Crystal  Space group  Case  Theory  Remark  Result  experimental value
BaSrVO4  Pna21  -  PBE+U  -  energy of formation -2.98 eV/atom  -
O6Si2Zr  C222, no. 21  +1.5% biaxial strain in the (010) plane  rigid-ion Morse (force field)  -  volume 17.9 Å³/atom  -
B2 ScRu  Pm-3m  +2% biaxial strain in the (111) plane  LDA  without LO-TO splitting  top optical phonon 231 cm-1  -
Mn2OSe  P-4m2, no. 115  +2% biaxial strain in the (001) plane, other dimensions held  PBEsol  -  mean distance to the nearest neighbour 2.113 Å; shortest distance from Se to its first shell of neighbours 2.503 Å; longest distance from Se to its first shell of neighbours 2.503 Å  -
ordered Sc0.5In0.25Al0.25N  C2/m, no. 12  -  PBE  -  bulk modulus 193 GPa  -
MgGeN2 (magnesium germanium nitride)  R-3m, no. 166  -  PBE  -  volume 14.3 Å³/atom  -
ordered Sc0.5In0.5N  P2/m, no. 10  -  mBJ  -  calculated band gap 2.48 eV  -
Co2NCl  P3m1  -  PBEsol  -  volume 12.3 Å³/atom  -
wurtzite magnesium monoxide  P63mc, no. 186  at 6 GPa  PBEsol  -  static permittivity 6.5  MgO (phase not stated) at ambient pressure: static permittivity 10 (single crystal, 77 K)
Ge2Hg3K2S8  C2, no. 5  -1.5% uniaxial strain along [100]  HSE06@PBE  -  calculated band gap 2.41 eV  unstrained Ge2Hg3K2S8 (monoclinic, C2): band gap 2.7 eV
ordered WSe1.5Te0.5  -  freestanding sheet, +0.75% uniaxial strain in its plane, at right angles to a shortest lattice vector  r2SCAN  doubtful  ionization energy 5.40 eV  -
AlB2N3  C2/m, no. 12  -  PET-OMAD-S (machine-learned potential)  doubtful: it includes the strain energy of another functional's geometry  energy of formation -0.98 eV/atom  -
ordered Zr0.5Hf0.5O2  Cmmm, no. 65  -  LAK  doubtful: it includes the strain energy of another functional's geometry  energy of formation -3.85 eV/atom  -
CuAu-I ordered In0.5Ga0.5As  P-4m2, no. 115  -  PBEsol  -  lattice constant a 4.148 Å; lattice constant c 5.903 Å; density 5.467 g/cm³; mean distance to the nearest neighbour 2.513 Å  -
Co3Y  R-3m, no. 166  -0.8% biaxial strain in the (0001) plane  PBEsol  -  net moment 0.80 μB/atom  unstrained Co3Y (R-3m): saturation moment per atom 0.3125 μB (polycrystal, 4.2 K, magnetisation isotherms to 10 T)
fluorite zirconium(IV) oxide  -  -  PBE  -  volume 11.2 Å³/atom  volume 11.34 Å³/atom (diffraction)
beta-indium(II) selenide  P63/mmc, no. 194  -  PBE+D3(BJ)  -  volume 29.5 Å³/atom  -
K2AgF4  I4/mmm  -  r2SCAN  -  energy of formation -2.29 eV/atom  -
S4SnZr  -  freestanding sheet  HSE06  -  calculated band gap 1.17 eV  -
Bi5SbTe9  -  freestanding sheet  LDA  -  electron affinity 4.82 eV  -
RhRu4  R-3m, no. 166  -  PBEsol  -  energy of formation 0.08 eV/atom  -
In2N5Sc2Y  Imm2, no. 44  -0.8% biaxial strain in the (001) plane  PBEsol  -  lowest optical phonon at the zone centre (negative if imaginary) 102.1 cm⁻¹  -
ordered MgTe0.25Se0.75  P-43m, no. 215  -  PBE  -  mean electron mass 0.21 m_e  -
ordered Ti0.5Hf0.5O2  Cmmm, no. 65  +0.8% biaxial strain in the (001) plane  HSE06  -  calculated band gap 3.69 eV  Ti0.5Hf0.5O2 (orthorhombic, Pbcn): optical gap 3.42 eV (nanostructure, nanocrystalline sputtered film, allowed indirect transition, optical transmission)